DFT results

formula	space group	measured	functional	formation energy [eV atom⁻¹]
γ-CuTi-type TiAg	-	formation enthalpy -3.199 kJ/mol, or -0.01658 eV/atom (powder, direct synthesis calorimetry)	GGA-PBEsol	-0.1
t-Na$_{3}$PS$_{4}$	-	-	PBE+D3	-1.0
Ba2GdInTe5	Cmc21	-	PBE0	-1.6
monoclinic YCl$_{3}$	C2/m	formation enthalpy -982 kJ/mol (298 K)	GGA-PBE	-2.4
marcasite-type OsP$_{2}$	Pnnm	formation enthalpy -0.477 eV/atom (298 K)	vdW-DF-cx	-0.6
TlSe-type TlInTe$_{2}$	-	-	B3LYP	-0.5
cubic LiCu$_{3}$TiS$_{4}$	P$\bar{4}$3m	-	LAK	-1.0
cubic spinel CdCr$_{2}$O$_{4}$	-	-	revTPSS	-1.8
Rb(H2SeO3)(HSeO3)	P212121	-	vdW-DF-cx	-1.1
orthoferrite SmFeO$_{3}$	Pnma	formation enthalpy -1355 kJ/mol (298.15 K, solid-state electrochemical cells and DSC)	r²SCAN+U	-2.8
In2Te3	Imm2	In2Te3 (F-43m): formation enthalpy -47.4 kcal/mol (298 K, combustion calorimetry)	AM05	-0.3
Li3NiCoMnO6	C2	-	rVV10	-1.8
tetragonal LaOBr	P4/nmm	-	HSE06+D3	-3.2
WB4	P63/mmc	-	vdW-DF3-opt2	-0.2
spinel Na$_{2}$WO$_{4}$	-	formation enthalpy -1545 kJ/mol (reaction calorimetry)	GGA-PBEsol	-2.2
monoclinic La$_{2}$MgTiO$_{6}$	P2$_{1}$/c	-	LAK	-3.6